First-principles data

At the DFT-LDA level, the tetragonal Fe2As (100) surface (P4/nmm, tetragonal) (9.2 Å film) shows a work function of 4.70 eV.

According to DFT (PBEsol), the (100) face of tetragonal HfWTe8 (hafnium tungsten telluride) (P422, tetragonal) (19.8 Å film) has a work function of 4.86 eV.

At the DFT (PBEsol) level, a slab model of the (110) surface of Ga-Bi compound GaBi (about 13 Å thick, with P for the outermost Bi) shows a work function of 4.79 eV.

At the PBE+D2 level, the MnP-type NiSi (100) surface (Pnma, orthorhombic) (12.8 Å film) shows a work function of 4.82 eV. Experimentally, NiSi (Pnma) has a work function of 4.84 eV.

According to DFT (PBE), the (001) face of monoclinic FeMoSi2 (iron molybdenum silicide) (P21, monoclinic) (4.7 Å film) has a work function of 3.72 eV.

At the DFT (PBE) level, a (100) film of AuAl (about 13 Å thick, with Sn for the outermost Al) shows a work function of 4.32 eV.

At the r²SCAN+rVV10 level, the Pt2Mo-type VNi2 (001) surface (7.5 Å film) shows a work function of 5.02 eV.

At the r2SCAN meta-GGA level, the tetragonal Na-Ga compound NaGa4 (100) surface (I4/mmm, tetragonal) (6.3 Å film) shows a work function of 3.91 eV.

According to PBE+D3(BJ), a nanosheet of monoclinic Nb1 S2 Se2 Sn1 (Cm, monoclinic) (2 layers) has a work function of 5.50 eV.

At the DFT (PBE) level, the (11-20) surface of CoNiAs2 (P-3m1) (9.0 Å film) shows a work function of 4.97 eV.

At the r2SCAN meta-GGA level, the (100) surface of Ta2WMo2 (C2/m) (13.0 Å film) shows a work function of 3.96 eV.

At the DFT (PBE) level, the (001) surface of MnP-type PtGe (Pnma) (9.3 Å film) shows a work function of 4.63 eV.

According to DFT (PBEsol), the (110) surface of Heusler MnCo2Si (Fm-3m) (7.9 Å film) has a work function of 4.88 eV.

At the r2SCAN meta-GGA level, the tetragonal Pt-Ni-Al compound PtNiAl2 (100) surface (I4/mmm, tetragonal) (8.3 Å film) shows a work function of 4.79 eV.

At the DFT (PBE) level, the monoclinic Ge1 Sb2 Sn1 Te5 (010) surface (Cm, monoclinic) (9.3 Å film) shows a work function of 4.67 eV.

At the DFT (PBE) level, a slab model of the (001) surface of Nb-Au compound Nb3Au2 (about 8 Å thick, with Cd for the outermost Au) shows a work function of 4.11 eV.

At the DFT (PBE) level, the (100) surface of FeCoNi (Imm2) (3.7 Å film) shows a work function of 4.31 eV.

At the WC level, a slab model of the (11-20) surface of B1 P1 Ta2 (about 8 Å thick (on the ordered crystal's own axes)) shows a work function of 4.48 eV.

According to r2SCAN meta-GGA, the (10-11) surface of α-Zr (P63/mmc) (19.7 Å film) has a work function of 3.80 eV. Experiment gives Zr (P63/mmc) a work function of 4 eV (approximate mid-value of reported values).

According to DFT (PBE), a sheet of NbSe2 has a work function of 5.50 eV.

At the DFT (PBEsol) level, the hexagonal Ag-Ga-Sn compound Ag2GaSn (11-20) surface (P-6m2, hexagonal) (6.5 Å film) shows a work function of 4.26 eV.

At the DFT (PBE) level, the orthorhombic Ni-Cu-Al compound NiCuAl (100) surface (Imm2, orthorhombic) (4.1 Å film) shows a work function of 4.39 eV.

According to DFT (PBE), the (001) surface of rock-salt SiC (Fm-3m) (16.2 Å film) has a work function of 4.59 eV. When SiC (phase not stated) is measured, the work function is 3.5 eV (thermionic emission).

According to DFT (PBEsol), the (10-10) surface of 1T-NiTe2 (P-3m1) (13.3 Å film) has a work function of 4.70 eV. Measurements on NiTe2 (P-3m1) find a work function of 4.5 eV (single crystal, (0001) face, 300 K, low-energy cutoff in two-photon photoemission).